At the AM05+U level, HfMo2TiO8 in No. 47 shows a computed band gap of 0.00 eV.

Measurements on Ag2CO3 (P21/m) find an optical gap of 2.36 eV (from a Tauc plot for an indirect gap, at an unstated temperature, by diffuse reflectance, on a powder). At the LAK level, the monoclinic silver carbonate (0 0 1) surface (10.0 Å slab) shows a computed band gap of 1.49 eV.

At the DFT-LDA level, NaCrSe2 in No. 166 shows a computed band gap of 0.57 eV.

At the HSE03 level, a 2D sheet of PbTiCl6 in No. 146 (1-layer) shows a computed band gap of 2.88 eV.